Calculated properties

1. ScInN₂ in Pmn2₁, orthorhombic, +0.8% strain applied along the [001] axis: r2SCAN (remark: without LO-TO splitting) top zone-centre optical mode 626 cm-1
2. Ga4PAs3 in Amm2: GFN1-xTB (tight binding) (remark: without LO-TO splitting) top zone-centre optical mode 293 cm-1
3. AlBP₂ in P-6m2, hexagonal: PBE+D3(BJ) (remark: without LO-TO splitting) top zone-centre optical mode 725 cm-1
4. CdHgZn₂S₄ in P3m1, trigonal: Stillinger-Weber (force field) (remark: without LO-TO splitting) top zone-centre optical mode 449 cm-1
5. RuCoPt₂Si₈ in P2/m, monoclinic: PET-OMat-S (machine-learned potential) (remark: without LO-TO splitting) top zone-centre optical mode 383 cm-1
6. TeMoO6 in P4mm: SevenNet-l3i5 (machine-learned potential) (remark: without LO-TO splitting) top zone-centre optical mode 834 cm-1
7. PbSi₂C₃ in Imm2, orthorhombic, +2.4% strain applied along the [010] axis: PET-MAD-S 1.6+D3(BJ) (machine-learned potential) (remark: without LO-TO splitting) top zone-centre optical mode 816 cm-1
8. PtPdGeSi in P2₁/m, monoclinic: PET-OMat-S (machine-learned potential) (remark: without LO-TO splitting) top zone-centre optical mode 352 cm-1
9. Pd₂InSb in P4/mmm, tetragonal: PET-OMat-S (machine-learned potential) (remark: without LO-TO splitting) top zone-centre optical mode 136 cm-1
10. alpha-quartz silica: PBE (remark: without LO-TO splitting) top zone-centre optical mode 1137 cm-1 [measured: highest zone-centre phonon 1157 cm⁻¹ (1.5 K, infrared reflectivity fit)]
11. PtCuAl₃ in P3m1, trigonal, biaxially strained by -1% in the (0001) plane: r2SCAN (remark: without LO-TO splitting) top zone-centre optical mode 374 cm-1
12. delta′-niobium nitride in P6₃/mmc, hexagonal: PET-MAD-S 1.6 (machine-learned potential) (remark: without LO-TO splitting) top zone-centre optical mode 663 cm-1
13. In₂SeS, two-dimensional crystal: PET-OMat-S (machine-learned potential) (remark: without LO-TO splitting) top zone-centre optical mode 258 cm-1
14. GaAl₂As₃ in P3m1, trigonal, in the GaAl₂P₃ lattice: MACE-MPA-0 (machine-learned potential) (remark: without LO-TO splitting) top zone-centre optical mode 388 cm-1
15. H₂ZrMoO₆ in R-3, rhombohedral: PET-OMAD-S (machine-learned potential) (remark: without LO-TO splitting) top zone-centre optical mode 1287 cm-1
16. cubic potassium tin iodide, at p = 6 GPa: LDA (remark: doubtful: the k-mesh, or the interpolation on it, may be too coarse; without LO-TO splitting) top zone-centre optical mode 144 cm-1